Calculated properties

We ran DFT (LDA) on Cr1 N5 Nb1 W3 (P3m1) and found that its magnetization M is 0.00 μB per atom. We ran DFT (LDA) on Cr1 Ge3 La1 (P63/mmc) ((0001)-plane biaxial strain: -3%, cell clamped out of plane) and found that its magnetization M is 0.23 μB per atom. Measurements on unstrained Cr1 Ge3 La1 (hexagonal, P63/mmc) find a saturation moment per atom of 0.25 μB. When Co4 Cu1 Ru1 (C2/m) ([100] axis strained uniaxially by +2.4%) is calculated with DFT (PBE), the magnetization M is 1.06 μB per atom. We ran DFT (r2SCAN) on Li2 Mn3 O8 Ta1 (R-3m) and found that its magnetization M is 0.00 μB per atom.